Formula  Symmetry  System  Theory  Remark  Result  observed
rutile ruthenia  -  +0.5% strain applied along the [001] axis  PBEsol  -  calculated band gap 0.00 eV  unstrained RuO2 (rutile, P42/mnm): band gap 0 eV (metallic, no gap)
RhCuAl4  I422  -  SevenNet-l3i5 (machine-learned potential)  -  elastic constant C44 26.62 GPa; Poisson's ratio (Hill average) 0.415; longitudinal speed of sound in a polycrystal 5.450 km/s; transverse speed of sound in a polycrystal 2.078 km/s; elastic Debye temperature 283.4 K  -
antiperovskite Sc3SnC  -  -  PET-OMAD-S (machine-learned potential)  without LO-TO splitting  highest zone-center phonon 506 cm-1  -
α-Ta2C  P-3m1  at 6 GPa  PBE  -  calculated band gap 0.00 eV  Ta2C (P-3m1) at ambient pressure: band gap 0 eV (a metal, no gap)
alpha-nickel sulphide  P63/mmc  -1.6% strain applied along the [1-100] axis  MACE-MPA-0 (machine-learned potential)  -  volume 13.4 Å³/atom  unstrained NiS (P63/mmc): volume 13.71 Å³/atom (300 K, diffraction)
ScInN2  I-42d  -  PET-OMat-S (machine-learned potential)  -  lowest optical phonon at the zone centre (negative if imaginary) 131.5 cm⁻¹; mean lattice thermal conductivity at 300 K 33.34 W/(m K); lattice thermal conductivity across the c axis at 300 K 32.71 W/(m K); lattice thermal conductivity along the c axis at 300 K 34.61 W/(m K); mean lattice thermal conductivity at 300 K with a single isotope of each element 33.46 W/(m K)  -
O3-NaRhO2  -  -  GW (G₀W₀@PBE)  -  calculated smallest direct gap 2.669 eV  band gap 1.8 eV (298 K, UV-vis diffuse reflectance)
antifluorite dipotassium selenide  -  -  PBE  -  calculated smallest direct gap 2.205 eV  -